DFT results

* AlB2-type scandium diboride: LDA (remark: doubtful: it includes the strain energy of another functional's geometry) formation energy -0.92 eV per atom; vs lab value: formation enthalpy = -307 kJ/mol (298 K, solute-solvent drop calorimetry)
* cobalt sulfoantimonide (P213), (001) facet, 11.7 Å film: GGA-PBE surface energy 0.84 J/m²
* WRh3 (P63/mmc), (0001) surface, 4.3 Å film: BLYP (remark: doubtful: it includes the strain energy of another functional's geometry) surface energy 1.55 J/m²
* GeSiC2 (P3m1), neutral C vacancy (next to 1 Ge and 3 Si), under -1% of biaxial strain in the (0001) plane, 32-atom cell, from the pure elements: LDA (remark: doubtful: it includes the strain energy of another functional's geometry) formation energy 3.54 eV
* antifluorite dimagnesium germanide (Fm-3m), (111) facet, 14.7 Å film: SCAN theoretical smallest direct gap 1.154 eV; vs lab value: bulk Mg2Ge (Fm-3m): smallest direct gap = 1.64 eV
* Al5GaN4AsP (P3): PBE+D3 transverse speed of sound in a polycrystal 4.513 km/s, elastic Debye temperature 621.6 K
* tin(IV) oxide (P3121), (0001) facet, 10.6 Å film: GGA-PBE electron affinity 5.69 eV; vs lab value: SnO2 (P42/mnm): electron affinity = 4.8 eV
* MgInAlO4 (R3m), (11-20) facet, 6.6 Å film: PBE+D3(BJ) (remark: doubtful: it includes the strain energy of another functional's geometry) surface energy 1.54 J/m²
* MgCdZn4O6 (Cm): PBE+D3(BJ) theoretical band gap 0.77 eV
* SnZnSe2 (R3m), nanosheet, 1 layer: PBEsol+D3 (remark: doubtful) electron affinity 3.94 eV
* chalcopyrite copper indium selenide (I-42d), (110) facet, 8.2 Å film: GGA-PBEsol ionization energy 5.04 eV; vs lab value: CuInSe2 (I-42d): ionisation energy = 5.65 eV (single crystal, (011) face, photoelectron spectroscopy)
* KYS2 (R-3m), (11-20) facet, 6.1 Å film: GGA-PBEsol theoretical smallest direct gap 1.768 eV
* Al2Cu (P-3m1), (10-10) facet, 9.8 Å film: r²SCAN (remark: doubtful: it includes the strain energy of another functional's geometry) surface energy 1.20 J/m²
* PdNiSi (P-62m), (10-10) facet, 10.7 Å film: GGA-PBE work function 4.71 eV
* CaRuN2 (R3m), neutral Ca vacancy, 28-atom cell: r²SCAN density of states within about 0.4 eV of the Fermi level 0.523 states/eV per atom
* Hf4S3Se5 (Cm), sheet, 1 layer: HSE06@PBE ionization energy 6.13 eV
* trigonal tellurium, (10-11) facet, 9.6 Å film: GGA-PBE theoretical band gap 0.00 eV; vs lab value: bulk Te (P3121): band gap = 0.33 eV (298 K)
* WMoP2As2 (Cm), Te substituting for As (5-fold site), 25% Te: r²SCAN density of states within about 0.4 eV of the Fermi level 0.288 states/eV per atom
* Nb2Mo3 (C2/m), (110) facet, 12.7 Å film: GGA-PBEsol work function 4.08 eV
* Cd3ZnS3Se (Ima2), neutral S-on-Se antisite, 32-atom cell, from the pure elements: MACE-MPA-0 (machine-learned potential) formation energy -0.09 eV
* ThCr2Si2-type barium iron arsenide, (100) facet, 11.7 Å film: GGA-PBE (remark: doubtful: it includes the strain energy of another functional's geometry) surface energy 1.24 J/m²
* Sc2AlCu (P4/mmm): GGA-PBE volume 18.6 Å³ per atom
* InGa3B2P6 (P3m1), neutral P vacancy (site 5 of 6), 36-atom cell: GGA-PBEsol (remark: doubtful: the moment doesn't fit the electron count, so bands are partly filled on this k-mesh) net spin moment of the cell 0.621 μB, largest spin moment on one atom 0.063 μB
* HgZn5Se6 (Pm): GGA-PBEsol shear modulus (Hill average) 25.30 GPa, Young's modulus (Hill average) 66.88 GPa, Poisson's ratio (Hill average) 0.322